GAM gives orthorhombic Sc4Ru3Pd in #65 an atomic volume of 17 Å3/atom.
LDA predicts that orthorhombic Cu6GaSb in #25 (at 15 GPa) has an atomic volume of 12 Å3/atom.
PBEsol gives cubic Sr2ZrTaO6 in #225 (-1% [110] uniaxial strain) an atomic volume of 13 Å3/atom.
PET-MAD-S 1.6 (machine-learned potential) predicts that wurtzite-stannite copper cadmium germanium sulfide ((010) plane strained biaxially by -0.5%) has an atomic volume of 20 Å3/atom. As measured, unstrained Cu2CdGeS4 (Pmn21) has a volume of 19.85 Å³/atom (diffraction).
r2SCAN predicts that rhombohedral Sb4MnSe8 in #166 has an atomic volume of 26 Å3/atom.
PBEsol gives orthorhombic Hf3Ta4TiSi4 in #38 an atomic volume of 16 Å3/atom.
PET-MAD-S 1.6 (machine-learned potential) predicts that tetragonal Y2Cu2In in #127 (+0.8% [110] uniaxial strain) has an atomic volume of 21 Å3/atom.
r2SCAN predicts that rhombohedral HgZn3Se2Te2 in #160 has an atomic volume of 27 Å3/atom.
PET-OMat-S+D3(BJ) (machine-learned potential) predicts that rhombohedral NbSeSH in #160 (-3% [11-20] uniaxial strain) has an atomic volume of 15 Å3/atom.
r²SCAN+rVV10 gives rhombohedral Fe2Sb3 in #167 ((0001) plane strained biaxially by +1.5%) (remark: doubtful) an atomic volume of 21 Å3/atom.
MACE-MPA-0 (machine-learned potential) gives cubic Cr6GaGe in #200 an atomic volume of 12 Å3/atom.
r2SCAN predicts that Hf2PtGe in P21/m (+0.5% biaxial strain in the (001) plane) has an atomic volume of 19 Å3/atom.
WC gives rhombohedral Fe6PbSi in #166 an atomic volume of 12 Å3/atom.
optPBE-vdW predicts that orthorhombic Ta4TiAl3 in #69 has an atomic volume of 17 Å3/atom.
r²SCAN+rVV10 predicts that cubic Ti3PbO in #221 has an atomic volume of 15 Å3/atom.
r2SCAN gives rhombohedral Ta2CoNiSi2 in #166 an atomic volume of 15 Å3/atom.
r2SCAN predicts that rhombohedral W5Al2C3 in #166 has an atomic volume of 13 Å3/atom.
r²SCAN+SOC gives tetragonal AgInGa5 in #123 ((110) plane strained biaxially by -1.2%) an atomic volume of 20 Å3/atom.
PBEsol gives MgCd3Zn2S6 in Cm an atomic volume of 22 Å3/atom.
r2SCAN predicts that cubic HfWMn4 in #216 (+4.5% [111] uniaxial strain) has an atomic volume of 13 Å3/atom.
r2SCAN predicts that orthorhombic LiAgCu4Ga2S8 in #38 (at 10 GPa) has an atomic volume of 17 Å3/atom.
r2SCAN gives monoclinic ordered Hf0.5Ti0.5O2 in #6 an atomic volume of 10 Å3/atom.
PET-MAD-S 1.6 (machine-learned potential) predicts that tetragonal Sr2CdPBi in #123 has an atomic volume of 33 Å3/atom.
r²SCAN+D3(BJ) gives monoclinic GaBr2I in #12 (at 6 GPa) an atomic volume of 28 Å3/atom.